Simulation summary

intermetallic Y<sub>2</sub>TiAu<sub>6</sub> (space group P6/mmm, no. 191); MACE-MPA-0 (machine-learned potential); lowest zone-centre optic mode frequency (negative when imaginary): 15.01 1/cm
intermetallic NiPd<sub>2</sub>CuSn<sub>2</sub> (space group Immm, no. 71); DFT-PBEsol; volume per atom: 16.0 Å^3/atom
TlMoOCl<sub>4</sub> (space group C2, no. 5), +2% uniaxial strain along [001]; rev-vdW-DF2; volume per atom: 23.9 Å^3/atom
Zn<sub>6</sub>S<sub>2</sub>Se<sub>3</sub>Te (space group Pm, no. 6); DFT (LDA); CBM effective mass: 0.10 m₀
rock-salt gallium arsenide; DFT-HSE06; calculated band gap: 0.00 eV [measured: GaAs (phase not stated): band gap 1.4 eV (n+ layer, rounded value)]
niobium monosulfide (space group Fm-3m, no. 225); rSCAN (remark: doubtful: it includes the strain energy of another functional's geometry); total energy with respect to the NiAs structure type: 483.3 meV atom⁻¹
rubidium scandium thallium selenide (RbSc<sub>2</sub>TlSe<sub>4</sub>) (space group P-6m2, no. 187), on the lattice of RbY2TlSe4; DFT-HSE06 (remark: doubtful); CBM effective mass: 1.11 m₀
ordered In<sub>0.2</sub>Ga<sub>0.8</sub>As (space group Cm, no. 8); DFT-HSE06; volume per atom: 23.9 Å^3/atom
intermetallic LaRuAl (space group C2/m, no. 12); MACE-MPA-0 (machine-learned potential); lowest zone-centre optic mode frequency (negative when imaginary): 70.45 1/cm
titanium tantalum chromium carbide (Ti<sub>4</sub>TaCrC<sub>4</sub>) (space group P3m1, no. 156); DFT-PBEsol; E<sub>form</sub>: -0.59 eV atom⁻¹
C7H3F2N (space group P21/m); PET-MAD-S 1.6+D3(BJ) (machine-learned potential); volume per atom: 11.5 Å^3/atom [measured: volume 11.80 Å³/atom (172 K, diffraction)]
intermetallic Au<sub>4</sub>Cu<sub>3</sub>Zn (space group I4/mmm, no. 139); MS-B86bl; density of electronic states g(E) within roughly 0.2 eV on either side of the Fermi level: 0.306 states/eV per atom
As<sub>8</sub>S<sub>9</sub> (space group R-3m, no. 166); HSE06+D3(BJ); calculated E<sub>g</sub>^dir: 0.435 eV
BiAs<sub>3</sub>Se<sub>6</sub> (space group P2<sub>1</sub>/m, no. 11), -0.75% biaxial strain in the (001) plane; DFT-HSE06; volume per atom: 27.0 Å^3/atom
intermetallic Y<sub>3</sub>AuZn<sub>2</sub>Al<sub>3</sub> (space group P-62m, no. 189); DFT-r2SCAN; theoretical density: 6.141 g/cm3; avg. NN distance r<sub>NN</sub>: 2.804 angstrom; a-axis length: 7.033 angstrom; unit cell dimension c: 4.263 angstrom; average nearest-neighbor distance at the 9-coordinate Au site: 2.802 angstrom
Ti<sub>3</sub>S<sub>4</sub>Te<sub>2</sub> (space group P3m1, no. 156); PET-MAD-S 1.6 (machine-learned potential) (remark: doubtful: it includes the strain energy of another functional's geometry); E<sub>form</sub>: -1.30 eV atom⁻¹
Cu2CdGeTe4 (space group I-42m), +1.5% shear strain between [110] and [001]; DFT-HSE06; calculated band gap: 0.72 eV
thortveitite-type Mn2P2O7 (space group C2/m); PBEsol+DMFT; maximum long-time d-shell magnetic moment in the paramagnetic phase: 4.873 Bohr magnetons; maximum equal-time d-shell moment: 4.886 Bohr magnetons
CrAs2 (space group Pnn2); DFT-r2SCAN; net magnetization: 0.00 μB/atom
barium lutetium silver sulfide (BaLuAgS<sub>3</sub>) (space group Cmcm, no. 63), +1% biaxial strain in the (001) plane; MACE-MPA-0+D3(BJ) (machine-learned potential); volume per atom: 23.2 Å^3/atom
ordered Mg<sub>0.5</sub>Zn<sub>0.25</sub>Cd<sub>0.25</sub>O (space group P1, no. 1), P1 order; DFT-HSE06; calculated band gap: 3.27 eV
C8H7BrO2 (space group P-1), at 6 GPa; r²SCAN+D3(BJ); longest C bond length in the first coordination shell: 1.455 angstrom; relative change in volume ΔV/V<sub>0</sub>: -20.34 %
C<sub>10</sub>H<sub>8</sub>I<sub>2</sub>N<sub>2</sub>Pt (space group C2/c, no. 15), at 1.5 GPa; r²SCAN+D3(BJ) (remark: doubtful); CBM effective mass: 2.56 m₀
MgLaCo2Sb2 (space group P-3m1); DFT-PBEsol; lowest zone-centre optic mode frequency (negative when imaginary): 106.5 1/cm